DFT results

[BLYP] CaCu5-type LaNi5 (P6/mmm, hexagonal): shear modulus of a randomly oriented polycrystal = 45.9 GPa, polycrystalline Young's modulus E = 122 GPa, ν_iso = 0.329, c11 = 170 GPa, c12 = 98.3 GPa, c13 = 78.4 GPa [experiment: shear modulus 62.34 GPa (polycrystal, 0 K, resonant ultrasound), Young's modulus 162.8 GPa (0 K, resonant ultrasound), Poisson's ratio 0.31 (ultrasound), C11 190 GPa (hexagonal), C12 96.9 GPa (hexagonal), C13 84.8 GPa (hexagonal)]
[optB86b-vdW] Co3O4 (Fd-3m, cubic): B0 = 217 GPa [experiment: bulk modulus 190.5 GPa (polycrystal, 295 K, resonant ultrasound spectroscopy)]
[r2SCANh] cubic SrF2 (Fm-3m): lattice constant a = 5.781 Å [experiment: a = 5.781 Å (fluorite)]
[PBE+D3] hcp Gd (P63/mmc): shear modulus of a randomly oriented polycrystal = 24.3 GPa, polycrystalline Young's modulus E = 59.8 GPa, ν_iso = 0.232, c11 = 74.3 GPa, c12 = 24.8 GPa, c13 = 15.3 GPa [experiment: shear modulus 22.3 GPa, Young's modulus 56.2 GPa (low reliability), Poisson's ratio 0.259 (hcp, 300 K), C11 67.8 GPa (single crystal), C12 24.99 GPa (hexagonal, single crystal, 298 K), C13 20.73 GPa (single crystal, 300 K)]